Simulation summary

Within r²SCAN, BaHfP2O8 [C2/m] (+1.5% uniaxial strain along [001]) is found to have a volume of 15 Å³ per atom.
Within rVV10, triclinic Hf₂Se₄IBr₃ [P1] is found to have a volume of 29 Å³ per atom.
Within HSEsol, cubic AlN (aluminum nitride) [F-43m] is found to have a volume of 10 Å³ per atom. Measurements on AlN (P63mc) find a volume of 10.43 Å³/atom (diffraction).
cubic ordered W₀.₃₇₅Mo₀.₆₂₅ [Im-3m] was studied in PBEsol, where its volume equals 15 Å³ per atom.
Within r²SCAN, MgCdHgTe3 [Imm2] is found to have a volume of 35 Å³ per atom.
NbIrSi [F-43m] was studied in r²SCAN, where its volume equals 17 Å³ per atom. In experiments on NbIrSi (Pnma), the volume is 14.76 Å³/atom (diffraction).
LiSbAs2 [I-42d] was studied in HSE06, where its volume equals 26 Å³ per atom.
Within PBEsol, orthorhombic PbSi₇C₂Ge₆ [Imm2] (+0.8% [001] uniaxial strain) is found to have a volume of 19 Å³ per atom.
Within HSE06, monoclinic Bi₃Ni₂In₄Ag₂Sb [C2] is found to have a volume of 22 Å³ per atom.
tetragonal ordered MgS₀.₅Se₀.₅ [P-4m2] (+1% biaxial strain parallel to (100)) was studied in rSCAN, where its volume equals 25 Å³ per atom.
monoclinic Bi₆La₃Sb₂As [C2/m] was studied in LDA, where its volume equals 28 Å³ per atom.
Within GFN1-xTB (tight binding), 3R graphite (carbon) (-3.6% biaxial strain parallel to (0001)) is found to have a volume of 8 Å³ per atom. Measurements on unstrained C (R-3m) find a volume of 8.74 Å³/atom (diffraction).